Simulation summary

zinc-blende HgSe (space group F-43m) / GGA-PBEsol / length of lattice vector a 6.146 Å / calculated density 7.999 g cm⁻³ / mean distance to the closest neighbouring atom 2.661 Å / average distance from Se to its 4 nearest neighbors 2.661 Å; vs measured: a = 6.085 Å (zincblende, 293 K), density 8.26 g/cm³ (298 K)
hcp Hf (space group P63/mmc), -1% biaxial strain in the (0001) plane / GGA-PBEsol / length of lattice vector a 3.128 Å / lattice parameter c 5.032 Å / calculated density 13.90 g cm⁻³ / mean distance to the closest neighbouring atom 3.097 Å / minimum distance from Hf to its nearest neighbors 3.097 Å / distance from Hf to its farthest first-shell neighbor 3.128 Å; vs measured: unstrained Hf (hcp (A3), P63/mmc): a = 3.188, c = 5.044 Å (293 K); unstrained Hf (hcp, P63/mmc): density 13.2 g/cm³